InBiS$_{2}$ [#12] by SevenNet-l3i5 (machine-learned potential) => cell volume per atom 26.6 Å3/atom
calcium indium oxide [#63], +1% biaxial strain in the (100) plane by DFT-r2SCAN => cell volume per atom 12.8 Å3/atom
ordered InP$_{0.25}$Sb$_{0.75}$ [#38] by DFT-r2SCAN => cell volume per atom 32.7 Å3/atom
In$_{2}$BP$_{3}$ [#119] by DFT-PBEsol => cell volume per atom 20.0 Å3/atom
Au$_{4}$SnSb [#99] by DFT-HSE06 => cell volume per atom 20.8 Å3/atom
CoNi3 [R-3m], +0.8% biaxial strain in the (0001) plane by MACE-MPA-0 (machine-learned potential) => cell volume per atom 11.1 Å3/atom
InAl$_{2}$BAs$_{4}$ [#38] by BEEF-vdW => cell volume per atom 22.7 Å3/atom
TaNbVW [F-43m] by DFT-r2SCAN => cell volume per atom 16.2 Å3/atom
ilmenite-type lithium metaniobate [#148], -2% biaxial strain in the (11-20) plane by DFT-HSE06 => cell volume per atom 10.8 Å3/atom; vs measured: unstrained LiNbO3 (R-3): volume 11.26 Å³/atom (diffraction)
NiAs-type magnesium selenide, -0.75% biaxial strain in the (0001) plane by DFT-HSE06 => cell volume per atom 20.1 Å3/atom
Sn$_{5}$S$_{2}$Se$_{2}$Te [#160] by PET-OMat-S (machine-learned potential) => cell volume per atom 27.8 Å3/atom
Hg6S5Se [Pmm2] by PBEsol+U => cell volume per atom 26.1 Å3/atom
double perovskite MgLa$_{2}$GeO$_{6}$ by LDA+U => cell volume per atom 11.3 Å3/atom
In$_{2}$Al$_{5}$Sb$_{4}$As$_{3}$ [#160] by r2SCAN+SOC => cell volume per atom 28.1 Å3/atom
Ba$_{3}$FeBi$_{2}$O$_{9}$ [#164] by PET-OMat-S (machine-learned potential) => cell volume per atom 15.5 Å3/atom
B3 aluminium antimonide, -1% biaxial strain in the (111) plane by DFT-PBEsol => cell volume per atom 28.7 Å3/atom; vs measured: unstrained AlSb (F-43m): volume 28.86 Å³/atom (diffraction)